| Formula | Space group | Case | observed | Functional | Remark | Result |
|---|---|---|---|---|---|---|
| cubic Cs2SiCl6 | Fm-3m, no. 225 | - | - | r²SCAN+rVV10 | doubtful | hole effective mass (harmonic mean over directions) 2.310 m_0 |
| (11-20)-oriented trigonal ordered CdSe0.5Te0.5 surface | P3m1, no. 156 | 6.7 Å film | - | PBE | - | EA 3.84 eV |
| trigonal VSe2 | P-3m1, no. 164 | 2D sheet, 2 layers | - | r²SCAN+D3(BJ) | - | density of states N(E) averaged over approximately EF ± 0.2 eV 0.783 states/eV per atom |
| rhombohedral CdSnTe3 | R3m, no. 160 | - | - | PBE | - | unit-cell parameter a 4.386 Å; lattice parameter c 27.81 Å |
| LaB6 | Pm-3m | neutral La interstitial, 28-atom cell | - | r²SCAN | - | density of states N(E) averaged over approximately EF ± 0.4 eV 0.209 states/eV per atom |
| tetragonal Ta5Sb4 | I4/m, no. 87 | - | volume 20.62 Å³/atom (293 K, diffraction) | PBEsol | - | atomic volume 20.5 Å³/atom |
| (010)-oriented MnP-type CrP surface | Pnma, no. 62 | 4.5 Å film | - | PBEsol | doubtful | E_vac − EF 4.73 eV |
| (110)-oriented rock-salt TaC surface | Fm-3m, no. 225 | 7.9 Å film | - | PBEsol | - | density of states N(E) averaged over approximately EF ± 0.2 eV 0.437 states/eV per atom |